At the r2SCAN+rVV10 level, ordered In0.5Al0.5P (space group P-4m2, #115) shows a V/N of 22.8 Å^3/atom.
At the r2SCAN+rVV10 level, TeSe2 (space group P-3m1, #164) shows a V/N of 27.4 Å^3/atom.
At the DFT-HSE06 level, SbBO3 (space group Pc, #7) shows a V/N of 17.0 Å^3/atom.
At the r2SCAN+U level, Sr(VO)2(PO4)2 (space group Fdd2, #43) shows a V/N of 11.5 Å^3/atom. In experiments on it, the volume is 11.50 Å³/atom (293 K, diffraction).
According to DFT-r2SCAN, AgCdZn2 intermetallic (space group Pmn21, #31) has a V/N of 16.6 Å^3/atom.
According to r2SCAN+D4, Hf5N4 (space group P-3m1) has a V/N of 12.8 Å^3/atom.
At the r2SCAN+U level, the manganese iron oxide MnFeO3 (space group P21, #4) shows a V/N of 10.8 Å^3/atom.
According to HSE06+D3, AgGa2AsP4 (space group I-42m, #121) has a V/N of 20.0 Å^3/atom.
According to DFT-PBEsol, BiAsSe2 (space group R-3m) has a V/N of 26.1 Å^3/atom.
At the r2SCAN+rVV10 level, the cadmium indium selenide Cd3In2Se6 (space group P-3m1, #164) shows a V/N of 28.4 Å^3/atom.
At the r2SCANh level, the cesium gallium hafnium oxide CsGaHf2O6 (space group Immm, #71) shows a V/N of 16.4 Å^3/atom.
At the DFT-r2SCAN level, the strontium zirconium niobium oxide Sr2ZrNbO6 (space group C2/m, #12) shows a V/N of 13.5 Å^3/atom.
According to DFT-r2SCAN, Au2Zn3 intermetallic (space group I4/mmm, #139) has a V/N of 15.4 Å^3/atom.
According to DFT-r2SCAN, ScMo6As2Se6 (space group R-3) has a V/N of 19.9 Å^3/atom.
According to vdW-DF3-opt2, Y2AsBr2 (space group R-3m, #166) has a V/N of 27.6 Å^3/atom.
According to r2SCAN+U, LuBiGa2Mo2O12 (space group Pc) has a V/N of 11.6 Å^3/atom.